Computed values

Pb$_2$TeS (R$\bar{3}$m) by GGA-PBEsol → a 4.356 angstrom, unit-cell edge length c 21.30 angstrom, calculated density 8.172 g/cm^3, avg. NN distance r$_{NN}$ 3.028 angstrom
Sr (Im-3m), +0.8% biaxial strain in the (001) plane by PBEsol+SOC → density of electronic states g(E) within roughly 0.2 eV on either side of the Fermi level 1.148 states/eV per atom
MoTaCSi (R3m) by PET-MAD-S 1.6 (machine-learned potential) → average volume per atom 13.3 A^3/atom
Hg$_2$STe (P3m1) by GGA-PBEsol (remark: doubtful) → average volume per atom 30.0 A^3/atom
VNbTi$_2$Si$_4$ (Pmmm), +3% biaxial strain in the (001) plane by PBE+SOC → density of electronic states g(E) within roughly 0.2 eV on either side of the Fermi level 0.612 states/eV per atom
In7GaAsSb7 (R3m), -2.4% uniaxial strain along [0001] by GGA-PBE → a 4.652 angstrom, unit-cell edge length c 88.29 angstrom, calculated density 5.421 g/cm^3, avg. NN distance r$_{NN}$ 2.788 angstrom, distance from gallium to the closest atom in its first coordination shell 2.678 angstrom, maximum first-shell bond length around gallium 2.782 angstrom
ordered Ba₀.₅Ca₀.₅TaO₃ (No. 123), P = 10 GPa by r²SCAN → a 3.988 angstrom, unit-cell edge length c 7.962 angstrom, calculated density 8.332 g/cm^3, avg. NN distance r$_{NN}$ 2.143 angstrom, average distance from the Ta site to its 6 nearest neighbors 1.993 angstrom
TaK$_3$O$_8$ (I$\bar{4}$2m) by GGA-PBEsol (remark: doubtful) → hole conductivity effective mass (directional harmonic mean) 3.705 m0
cuprite (Cu$_2$O), +4.5% uniaxial strain along [110], other dimensions held by GGA-PBE → E(ε) − E(0) 9.660 meV/atom, axial stress under uniaxial loading (tensile positive) 4.912 GPa
Cr$_2$Nb$_2$CN (P4mm), -4.5% uniaxial strain along [100] by SCAN → density of electronic states g(E) within roughly 0.2 eV on either side of the Fermi level 0.361 states/eV per atom
NbGaO$_4$ (Cmmm) by GGA-PBEsol → lowest q = 0 optical phonon frequency ν$_{opt}$ (minus sign if imaginary) 44.98 cm-1, average ε$_∞$ 5.660
B2 FeV by revPBE → average volume per atom 12.3 A^3/atom; vs experiment: volume = 12.32 Å³/atom (diffraction)
Cu2ZnSnS3Se (P1), +1.2% uniaxial strain along [010] by PBE0 → theoretical min. direct gap 1.860 eV
YScAs2 (P4/mmm) by MACE-MPA-0 (machine-learned potential) → elastic modulus C$_{44}$ 40.40 GPa
ZnCr$_3$N (Pm$\bar{3}$m) by GGA-PBE (remark: doubtful: a missing or small moment may come from starting with too little spin, or none) → formation enthalpy -0.15 eV/atom
NbTaO$_5$ (P2/m), -2.4% biaxial strain in the (001) plane by optB88-vdW → hole conductivity effective mass (directional harmonic mean) 3.602 m0